First-principles data

Q: What does PET-OMAD-S (machine-learned potential) give for BaMg2As2 (C2/m, No. 12)?
A: The average volume per atom is 26.5 A^3/atom.

Task: estimate the PBE result for Sr4SO3 (Pm-3m, No. 221).
Answer: average volume per atom 20.7 A^3/atom

Task: estimate the MACE-MPA-0 (machine-learned potential) result for diamond-cubic Ge (Fd-3m).
Answer: average volume per atom 23.4 A^3/atom
Experiment gives Ge (Fd-3m) a volume of 22.64 Å³/atom (298 K, diffraction).

Q: What does PBEsol give for AuAgCd2 (Fm-3m)?
A: The average volume per atom is 18.2 A^3/atom.
In the lab, it shows a volume of 18.35 Å³/atom (diffraction).

Q: What does GFN1-xTB (tight binding) give for SnSi2 (P3m1, No. 156)?
A: The average volume per atom is 25.2 A^3/atom.

Q: What does PBEsol give for half-Heusler ScPtSb (F-43m, No. 216)?
A: The average volume per atom is 21.0 A^3/atom.

Task: estimate the LDA result for TiN.
Answer: average volume per atom 9.1 A^3/atom
Measurements on it find a volume of 9.49 Å³/atom (diffraction).

Q: What does EAM (force field) give for Ta (Im-3m, No. 229) (under 4.5 GPa)?
A: The average volume per atom is 17.5 A^3/atom.
In the lab, Ta (Im-3m) at ambient pressure shows a volume of 18.01 Å³/atom (diffraction).

Task: estimate the modified Tersoff (force field) result for 2H-Si (+0.8% uniaxial strain parallel to [11-20]).
Answer: average volume per atom 20.1 A^3/atom
Experimentally, unstrained Si (Fd-3m) has a volume of 20.02 Å³/atom (diffraction).

Task: estimate the r²SCAN result for zinc-blende ZnS (-1% uniaxial strain parallel to [110]).
Answer: average volume per atom 19.5 A^3/atom
As measured, unstrained ZnS (F-43m) has a volume of 19.78 Å³/atom (diffraction).

Q: What does PBEsol give for CdAs2O6 (P-31m, No. 162) (+1.5% uniaxial strain parallel to [0001])?
A: The average volume per atom is 11.3 A^3/atom.
Experiment gives unstrained CdAs2O6 (P-31m) a volume of 10.91 Å³/atom (293 K, diffraction).

Task: estimate the revTPSS result for rock-salt BaSe (Fm-3m).
Answer: average volume per atom 36.5 A^3/atom
Experimentally, it has a volume of 35.94 Å³/atom (diffraction).